{"formula": "MgHg3S4", "sg": "P-4m2", "xc": "HSE06", "calculated bandgap [eV]": 1.1}
{"formula": "Sn4Si4C5Ge3", "sg": "No. 1", "case": "silicon-site iron (site 2 of 4), 1 in 8", "xc": "HSE06", "density of states N(E) averaged over approximately E_F ± 0.4 eV [states/eV per atom]": 0.075, "spin polarization near E_F [%]": 50.59, "maximum local spin moment [Bohr magnetons]": 2.629}
{"formula": "MnRhCoGe", "sg": "No. 216", "measured": "a = 5.89 Å (LiMgPdSn-type (Y-type) cubic Heusler, 300 K, powder XRD)", "xc": "r²SCAN", "cell length a [Å]": 5.894}
{"formula": "ScSbSe2Te", "sg": "P1", "case": "neutral Sc vacancy (next to 3 Se and 3 Te), 40-atom cell, from the pure elements", "xc": "r²SCAN+rVV10", "formation enthalpy [eV]": 5.5}
{"formula": "WSi", "sg": "P4/nmm", "xc": "r²SCAN+SOC", "density of states N(E) averaged over approximately E_F ± 0.4 eV [states/eV per atom]": 0.255}
{"formula": "In4P2AsSb", "sg": "No. 25", "case": "phosphorus-site germanium (site 3 of 3), 1 in 8", "xc": "r²SCAN+D3(BJ)-ATM", "calculated electronic gap between occupied and empty levels [eV]": 0.000}
{"formula": "CuAu5Sn4", "sg": "I4", "case": "(110) surface, 11.8 Å film", "xc": "N12", "density of states N(E) averaged over approximately E_F ± 0.2 eV [states/eV per atom]": 0.348}
{"formula": "Ba2CaF6", "sg": "Immm", "case": "(010) surface, 11.9 Å film", "xc": "r²SCAN-L", "remark": "doubtful: it includes the strain energy of another functional's geometry", "surface formation energy [J m-2]": 1.3}
{"formula": "Sr7Au3", "sg": "No. 186", "xc": "HSE06", "density of states N(E) averaged over approximately E_F ± 0.4 eV [states/eV per atom]": 0.669}
{"formula": "Pd2InGa", "sg": "No. 194", "case": "(11-20) surface plane, 8.3 Å film", "xc": "r²SCAN", "E_vac − E_F [eV]": 4.5}
{"formula": "InGa2P2Sb", "sg": "Cm", "case": "neutral Ga vacancy (next to 2 P and 2 Sb), 36-atom cell, from the pure elements", "xc": "r²SCAN+D3(BJ)-ATM", "remark": "doubtful", "formation enthalpy [eV]": 3.0}
{"formula": "Sc2IrPd3Si4", "sg": "No. 21", "xc": "HSE06", "density of states N(E) averaged over approximately E_F ± 0.4 eV [states/eV per atom]": 0.325}
{"formula": "Sc5Ru4Ga", "sg": "No. 123", "xc": "r²SCAN+SOC", "density of states N(E) averaged over approximately E_F ± 0.4 eV [states/eV per atom]": 0.658}
{"formula": "Ag2CdSiSeTe3", "sg": "No. 1", "xc": "PBEsol", "volume [Å3/atom]": 29}
{"formula": "Sr2BN2F", "sg": "Pnma", "case": "Na substituting for Sr (9-fold site), 1 in 16", "xc": "PBEsol", "calculated largest E_g near the Fermi energy [eV]": 2.626, "calculated electronic gap between occupied and empty levels [eV]": 0.000}
{"formula": "SrMgPd", "case": "film, in (100) orientation,, about 8 Å thick, with Si for the outermost Pd", "xc": "PBEsol", "avg. NN distance r_NN [Å]": 2.810, "thickness d from the bottommost to the topmost atom [Å]": 6.468, "first-neighbor distance from a substitutional site to the film's host atoms [Å]": 2.576}
{"formula": "InAl5N3P3", "sg": "P3m1", "case": "neutral P vacancy (next to 1 Al and 3 In), 48-atom cell, from the pure elements", "xc": "MACE-MPA-0 (machine-learned potential)", "formation enthalpy [eV]": -1.4}
{"formula": "Ca2Mg3Ir", "sg": "No. 194", "case": "calcium-site sodium, 1 in 12", "xc": "HSE06", "substitutional energy [eV]": 0.6}
{"formula": "Ag3Te", "sg": "No. 194", "case": "(11-20) surface plane, 9.2 Å film", "xc": "PBEsol", "density of states N(E) averaged over approximately E_F ± 0.2 eV [states/eV per atom]": 0.227}
{"formula": "Sc6Ru5", "sg": "Immm", "xc": "PBEsol", "polycrystalline transverse sound velocity [km/s]": 2.387, "θ_D from elastic constants [K]": 310.0}
{"formula": "thallium manganese chloride", "sg": "No. 62", "case": "(001) surface plane, 21.7 Å film", "xc": "PBEsol", "ionisation energy [eV]": 5.3}
{"formula": "Bi2Sb2STe5", "sg": "No. 2", "case": "antimony-site tin, 1 in 6", "xc": "PET-OMat-S+D3(BJ) (machine-learned potential)", "substitutional energy [eV]": -0.4}
{"formula": "Cu2Au7", "sg": "No. 162", "xc": "rMS-RPBEl", "density of states N(E) averaged over approximately E_F ± 0.4 eV [states/eV per atom]": 0.266}
{"formula": "Cs2SCl4Br2", "sg": "I4/mmm", "xc": "r²SCAN", "cell length a [Å]": 7.525, "lattice constant c [Å]": 10.14}
{"formula": "TiRhSi", "sg": "No. 62", "case": "(100) surface plane, 9.3 Å film", "xc": "rev-vdW-DF2", "density of states N(E) averaged over approximately E_F ± 0.2 eV [states/eV per atom]": 0.694}
{"formula": "Y4C2Te", "sg": "R-3m", "xc": "r²SCAN", "density of states N(E) averaged over approximately E_F ± 0.2 eV [states/eV per atom]": 0.463}
{"formula": "BaCuBSe3", "sg": "No. 12", "case": "(100) surface plane, 15.4 Å film", "xc": "HSE06", "remark": "doubtful: the cells may differ in a second way, such as a distortion that only some of them made, so their differences needn't come from the stated change", "calculated direct band gap [eV]": 1.290}
{"formula": "Ti5Ru3", "case": "(110) film, about 9 Å thick, with Fe for the outermost Ru", "xc": "HSE06", "calculated bandgap [eV]": 0.0}
{"formula": "TiW3", "sg": "No. 71", "case": "(010) surface plane, 8.9 Å film", "xc": "HSE06", "E_vac − E_F [eV]": 4.9}
{"formula": "SiSn", "sg": "Fmmm", "case": "(001) surface, 21.9 Å film, hydrogen-capped", "xc": "r²SCAN", "density of states N(E) averaged over approximately E_F ± 0.2 eV [states/eV per atom]": 0.033, "surface formation energy with respect to the bulk and H2 molecules [J m-2]": 0.819}
{"formula": "HgZn3STe3", "sg": "No. 156", "case": "(11-20) surface plane, 10.6 Å film", "xc": "HSE06", "calculated bandgap [eV]": 1.9}
{"formula": "InGa4P2Sb3", "sg": "No. 8", "case": "gallium-site lead (next to 1 P and 3 Sb), 1 in 12", "xc": "r²SCAN+SOC", "remark": "doubtful: it includes the strain energy of another functional's geometry", "substitutional energy [eV]": 1.6}